cubic NbNi2 (space group No. 227) by HSEsol (remark: without LO-TO splitting) → highest zone-center phonon frequency 398 cm⁻¹
tetragonal MgN2Ta (space group No. 141) by DFT (PBEsol) (remark: without LO-TO splitting) → highest zone-center phonon frequency 590 cm⁻¹
rhombohedral Cl6CsNb (space group No. 148), at 8 GPa by GAM (remark: without LO-TO splitting) → highest zone-center phonon frequency 378 cm⁻¹
rhombohedral Mo3N2 (space group No. 166) by SevenNet-0 (machine-learned potential) (remark: without LO-TO splitting) → highest zone-center phonon frequency 582 cm⁻¹
trigonal Li3S3Sc2Te3Y (space group No. 157), (10-10) in-plane biaxial strain of -0.8% by HSE06 hybrid DFT (remark: without LO-TO splitting) → highest zone-center phonon frequency 397 cm⁻¹
tetragonal AgMoNi2 (space group No. 119) by MACE-MPA-0 (machine-learned potential) (remark: without LO-TO splitting) → highest zone-center phonon frequency 222 cm⁻¹
γ-InSe (space group R3m) by rev-vdW-DF2 (remark: without LO-TO splitting) → highest zone-center phonon frequency 217 cm⁻¹ [measured: highest zone-centre phonon 227 cm⁻¹ (gamma (layered), Raman)]
monoclinic LaO9Sc5 (space group No. 8), uniaxially strained by -1.6% along [010] by DFT (PBEsol) (remark: without LO-TO splitting) → highest zone-center phonon frequency 671 cm⁻¹
tetragonal Al3V2 (space group No. 83) by PET-MAD-S 1.6 (machine-learned potential) (remark: without LO-TO splitting) → highest zone-center phonon frequency 390 cm⁻¹
monoclinic Ga2O3, (100) in-plane biaxial strain of -2.4% by DFT (PBEsol) (remark: without LO-TO splitting) → highest zone-center phonon frequency 757 cm⁻¹ [measured: unstrained Ga2O3 (β, C2/m): highest zone-centre phonon 763 cm⁻¹ (298 K, Ag(10), highest Raman-active mode)]
tetragonal Ag2Al2La (space group No. 139) by DFT (PBEsol) (remark: without LO-TO splitting) → highest zone-center phonon frequency 345 cm⁻¹
K2Cd2OSe2 (space group C2/m), -1.5% biaxial strain in the (010) plane by DFT (PBEsol) (remark: without LO-TO splitting) → highest zone-center phonon frequency 581 cm⁻¹
Sn6S5Se (space group P-3m1) by DFT-LDA (remark: without LO-TO splitting) → highest zone-center phonon frequency 229 cm⁻¹
orthorhombic MnO3Sr2 (space group No. 71), uniaxially strained by +0.5% along [010] by SevenNet-0 (machine-learned potential) (remark: without LO-TO splitting) → highest zone-center phonon frequency 425 cm⁻¹
Mg4S2SeTe (space group Amm2) by SevenNet-0+D3(BJ) (machine-learned potential) (remark: without LO-TO splitting) → highest zone-center phonon frequency 323 cm⁻¹
chalcopyrite AuInTe2 by PET-OMAD-S (machine-learned potential) (remark: without LO-TO splitting) → highest zone-center phonon frequency 160 cm⁻¹